First-principles data

HSE06 predicts that a (110)-oriented chalcopyrite CuInSe$_{2}$ surface (thickness t = 10.2 Å) has a calculated minimum direct band gap of 1.471 eV. In the lab, bulk CuInSe2 (tetragonal, I-42d) shows a band gap of 1.01 eV (direct).
PBEsol predicts that a sheet of GeBi2Te4 in R-3m (2 layers) has a calculated minimum direct band gap of 0.596 eV. In the lab, bulk GeBi2Te4 (trigonal, R-3m) shows a band gap of 0.19 eV.
rev-vdW-DF2 gives a sheet of orthorhombic ordered W$_{0.5}$Mo$_{0.5}$O$_{3}$ in Pmn2$_{1}$ (2-layer) a calculated minimum direct band gap of 2.176 eV.
HSE06@PBE gives orthorhombic CsCNO in Pnma a calculated minimum direct band gap of 5.880 eV.
PBE predicts that a (100)-oriented tetragonal PbZnPF surface in P4/nmm (thickness t = 7.9 Å) has a calculated minimum direct band gap of 1.324 eV.
HSE06@PBE gives a (100)-oriented tetragonal KAlF$_{4}$ surface in I$\bar{4}$m2 (thickness t = 18.3 Å) a calculated minimum direct band gap of 8.305 eV.
HSEsol predicts that the (010) surface of Si3GeC2 in Cc (15.1 Å film) has a calculated minimum direct band gap of 1.018 eV.
PBEsol predicts that the (110) surface of rock-salt SrO in Fm-3m (7.2 Å film) has a calculated minimum direct band gap of 1.961 eV. Experiment gives bulk SrO (NaCl structure, Fm-3m) a smallest direct gap of 5.79 eV (2 K, at X).
PBE gives a (110)-oriented cubic MgO surface in Fm$\bar{3}$m (thickness t = 10.4 Å) a calculated minimum direct band gap of 2.121 eV. As measured, bulk MgO (rock-salt, Fm-3m) has a band gap of 7.8 eV (approximate).
LDA gives rhombohedral SnSb$_{2}$Te$_{4}$ in R$\bar{3}$m (remark: doubtful: the gap is so narrow that the bands may be crossed or inverted) a calculated minimum direct band gap of 0.025 eV.
HSE06@PBE gives trigonal In$_{3}$P$_{2}$As in P3m1 a calculated minimum direct band gap of 0.824 eV.
HSE06 predicts that a (110)-oriented zinc-blende BP surface in F$\bar{4}$3m (thickness t = 11.2 Å) has a calculated minimum direct band gap of 1.962 eV. In experiments on BP (F-43m), the smallest direct gap is 4.25 eV (film, photo- and electroreflectance).